First-principles data

LiPd₂Cu₉ [P3̄m1] was studied in DFT-HSE06, where its formation enthalpy equals -0.13 eV per atom.

Mg₂CdN₂ [I4/mmm] was studied in RPA@r2SCAN, where its formation enthalpy equals -0.38 eV per atom.

ScTa₅ [P6̄2m] was studied in DFT-HSE06, where its formation enthalpy equals 0.28 eV per atom.

Within DFT-HSE06, Ga₄AlPAs₄ [R3m] is found to have a formation enthalpy of -0.50 eV per atom.

Within DFT-r2SCAN, K₂PdCl₄ [P4/mmm] is found to have a formation enthalpy of -1.61 eV per atom. As measured, K2PdCl4 (P4/mmm) has a formation enthalpy of -1095 kJ/mol (298.15 K).

In₂Al₂P₃Sb [Amm2] was studied in DFT (LDA), where its formation enthalpy equals -0.29 eV per atom.

Ag₃Sn₄ [R3̄m] was studied in WC, where its formation enthalpy equals 0.04 eV per atom.

Within DFT-HSE06, LiCaN [P42/mmc] (remark: doubtful: it includes the strain energy of another functional's geometry) is found to have a formation enthalpy of -0.65 eV per atom. In the lab, LiCaN (Pnma) shows a formation enthalpy of -217 kJ/mol (powder, high-temperature oxide melt drop solution calorimetry).

Within r2SCAN+rVV10, In₄AlP₄Sb [Imm2] is found to have a formation enthalpy of -0.35 eV per atom.

Rb₂K₂BeP₂ [R3m] was studied in DFT (LDA), where its formation enthalpy equals -0.39 eV per atom.

ScSnSbTe₄ [R3m] was studied in r2SCAN+rVV10, where its formation enthalpy equals -0.62 eV per atom.

Within PET-MAD-S 1.6 (machine-learned potential), MgCd2S2Se [Imm2] is found to have a formation enthalpy of -1.06 eV per atom.

Ca₄MgSe₅ [R3̄m] was studied in DFT-r2SCAN, where its formation enthalpy equals -2.14 eV per atom.

Ba₂SrAs₂ [P3̄m1] was studied in PET-OMat-S+D3(BJ) (machine-learned potential), where its formation enthalpy equals -1.03 eV per atom.

Within SCAN+rVV10, CuHgTlTe3 [Cm] (remark: doubtful: it includes the strain energy of another functional's geometry) is found to have a formation enthalpy of -0.11 eV per atom.

RbTaF₆ [Fm3̄m] was studied in DFT-HSE06, where its formation enthalpy equals -3.40 eV per atom.

Within DFT (LDA), MgGa2As2O7 [R32] (remark: doubtful: it includes the strain energy of another functional's geometry) is found to have a formation enthalpy of -1.97 eV per atom.

Rb₂AgAuS₂ [P6̄m2] was studied in PET-MAD-S 1.6+D3(BJ) (machine-learned potential), where its formation enthalpy equals -0.79 eV per atom.

Rb₃KSe₂ [P4̄m2] was studied in DFT-r2SCAN, where its formation enthalpy equals -1.27 eV per atom.

V₄C₃ [C2/m] was studied in r2SCAN+rVV10 (remark: doubtful: it includes the strain energy of another functional's geometry), where its formation enthalpy equals -0.59 eV per atom.

MgVN₂ [R3̄m] was studied in r2SCAN+D3(BJ)-ATM, where its formation enthalpy equals -1.20 eV per atom.

Within TM, Na₂Mg₂Si₂O₇ [P3̄1m] is found to have a formation enthalpy of -2.68 eV per atom.

Within mBEEF, Co₃RuGeSi₃ [R3] (remark: doubtful: it includes the strain energy of another functional's geometry) is found to have a formation enthalpy of -0.46 eV per atom.

Within PET-OMAD-S (machine-learned potential), LaSc2Ga3 [P4/mmm] is found to have a formation enthalpy of -0.62 eV per atom.

Within PET-MAD-S 1.6 (machine-learned potential), RhLi₂Ga [P4/mmm] is found to have a formation enthalpy of -0.43 eV per atom.

KAgZn₃O₄ [Cm] was studied in r2SCAN+rVV10, where its formation enthalpy equals -1.34 eV per atom.

MgAs₂O₆ [P3̄1m] was studied in DFT-PBEsol, where its formation enthalpy equals -1.74 eV per atom.

Within r2SCAN+rVV10, Ta2V3Fe [R-3m] is found to have a formation enthalpy of -0.15 eV per atom.

HfTaGe₄ [C2/m] was studied in SG4, where its formation enthalpy equals -0.39 eV per atom.

NaSrHgBi [F4̄3m] was studied in DFT-r2SCAN, where its formation enthalpy equals -0.72 eV per atom.

TiNbS₃Se [Cm] was studied in r2SCAN+rVV10, where its formation enthalpy equals -1.35 eV per atom.

Ti₃RuRh₂ [P4/mmm] was studied in DFT-HSE06, where its formation enthalpy equals -0.92 eV per atom.